Simulation summary

crystal, symmetry, case, method, remark, result, experimental value
WAl₂, "Cmcm, no. 63", under 3 GPa, HSE06 hybrid DFT, -, lowest q = 0 optical phonon frequency ν_opt (minus sign if imaginary) 131.7 1/cm, -
Ca₂AsPS₆, "R3, no. 146", "biaxial ε_∥ = +0.5%, (0001) plane", MACE-MPA-0+D3(BJ) (machine-learned potential), without LO-TO splitting, highest phonon wavenumber at q = 0 (without LO–TO splitting) 514 1/cm, -
Rh₅Zn, "P4/mmm, no. 123", -, DFT-LDA, -, electronic density of states near the Fermi level (within about 0.4 eV) 1.250 states/eV per atom, -
NiZnSn2O6, R3, -, HSE06 hybrid DFT, -, average electron effective mass 0.26 mₑ, -
SrCaMgTe₃, "C2/c, no. 15", -, DFT (PBEsol), -, cell volume per atom 31 A^3/atom, -
ordered LiBeP₀.₅As₀.₅, "P6̄m2, no. 187", -, r2SCAN meta-GGA, -, m_h* (harmonic average over directions) 0.373 mₑ, -
SnC, "P4₂/mnm, no. 136", uniaxial strain ∥ [001]: -0.5%, r2SCAN meta-GGA, doubtful, mean electronic dielectric constant ε_∞ 8.844; orientationally averaged refractive index in the long-wavelength limit 2.974, -
NbPd2, C2/m, -, HSE06 hybrid DFT, -, cell volume per atom 15 A^3/atom, -
NaK₃TiS₄, "P4̄3m, no. 215", lattice fixed to that of NaAg₃TiS₄, r2SCAN meta-GGA, without LO-TO splitting, highest phonon wavenumber at q = 0 (without LO–TO splitting) 472 1/cm, -
B₃As₂Bi, "P3m1, no. 156", -, r2SCAN meta-GGA, doubtful: it includes the strain energy of another functional's geometry, formation energy from the elements 0.3 eV/atom, -
PoTeCl₂, "C2/m, no. 12", -, r²SCAN+D3(BJ)-ATM, -, cell volume per atom 30 A^3/atom, -
ZnSiAs₂, "R3m, no. 160", "biaxial ε_∥ = -2%, (112̄0) plane", SG4, -, calculated energy band gap 0.0 eV, "unstrained ZnSiAs2 (chalcopyrite, I-42d): band gap 1.7 eV (298 K)"
TiPH, "F4̄3m, no. 216", -, rVV10, without LO-TO splitting, highest phonon wavenumber at q = 0 (without LO–TO splitting) 401 1/cm, -
BSeF, "Amm2, no. 38", -, HSE06+D3, -, calculated energy band gap 3.2 eV, -
CsNa₂As, "Fm3̄m, no. 225", -, SCAN+rVV10, -, calculated minimum direct energy gap 1.240 eV, -
MgY₂HfO₆, "R3̄, no. 148", lattice fixed to that of MgLa₂HfO₆, HSE06 hybrid DFT, -, lowest q = 0 optical phonon frequency ν_opt (minus sign if imaginary) 125.9 1/cm, -
PbRe₂O₆, "P3̄1m, no. 162", -, PBEsol+U+SOC, -, calculated energy band gap 0.0 eV, -
Cd2Zn5S5Te2, R3m, -, HSE06 hybrid DFT, -, formation energy from the elements -0.8 eV/atom, -
Mg₂CoO₃, "P3̄m1, no. 164", -, HSE06 hybrid DFT, -, calculated energy band gap 3.9 eV, -
BAl₆P₆As, "R3m, no. 160", -, HSE06 hybrid DFT, -, cell volume per atom 20 A^3/atom, -
ordered SrLaAgSe₀.₅S₂.₅, "Cm, no. 8", -, MS1, doubtful: it includes the strain energy of another functional's geometry, formation energy from the elements -1.7 eV/atom, -
ordered Cs₀.₇₅Rb₀.₂₅Br₀.₇₅I₀.₂₅, "Amm2, no. 38", -, r2SCAN meta-GGA, -, formation energy from the elements -2.0 eV/atom, -
InGa3Al2P6, P3m1, -, r2SCAN meta-GGA, -, calculated minimum direct energy gap 1.398 eV, -
Ba3SrHf2SeS7, P1, -, MACE-MPA-0 (machine-learned potential), -, Hill-averaged shear modulus G_H 11.50 GPa; Young's modulus E in the Hill approximation 30.37 GPa; Γ-point frequency of the computational cell's topmost phonon branch 379.1 1/cm; mixing enthalpy with respect to C2 Ba₃SrHf₂S₈ and C2 Ba₃SrHf₂Se₈ 8.972 meV/atom; Poisson's ratio ν_H in the Hill approximation 0.320; longitudinal sound velocity v_l (polycrystalline) 3.148 km/s, -
BP, Fm-3m, -, PET-OMat-S (machine-learned potential), without LO-TO splitting, highest phonon wavenumber at q = 0 (without LO–TO splitting) 248 1/cm, "BP (zinc blende, F-43m): highest zone-centre phonon 794 cm⁻¹ (300 K, Raman scattering)"
Sn₃SeS₅, "P3m1, no. 156", "under biaxial strain of +1.5% in the (0001) plane, other dimensions fixed", GW (G0W0@HSE06), -, calculated minimum direct energy gap 2.354 eV, -
fluorite-type MgF₂, -, -, PET-MAD-S 1.6+D3(BJ) (machine-learned potential), -, energy difference ΔE vs. the rutile-type polymorph 153.2 meV/atom, -
Ca2PtAuP2, P-6m2, +3% biaxial strain in the (001) plane, optPBE-vdW, -, cell volume per atom 22 A^3/atom, -
CrHfWN₃, "P3m1, no. 156", -, r2SCAN meta-GGA, -, density ρ 12.55 g/cm3; ⟨d_NN⟩ 2.126 Å; lattice constant a 2.879 Å; c 8.408 Å; avg. NN distance at the Hf site (6 neighbors) 2.309 Å, -
Ba₂RuRhGe₂, "P4̄m2, no. 115", uniaxial strain ∥ [100]: +0.5%, SCAN+rVV10, -, cell volume per atom 26 A^3/atom, -
BaGa2Sn3, P6/mmm, -, SevenNet-0 (machine-learned potential), -, elastic stiffness constant C44 5.64 GPa; Poisson's ratio ν_H in the Hill approximation 0.415; longitudinal sound velocity v_l (polycrystalline) 2.778 km/s; transverse wave speed c_T in a polycrystalline solid 1.057 km/s; θ_D^el 116.2 K, -
Pd₇Cu, "Fm3̄m, no. 225", -, PET-OMat-S (machine-learned potential), without LO-TO splitting, highest phonon wavenumber at q = 0 (without LO–TO splitting) 230 1/cm, -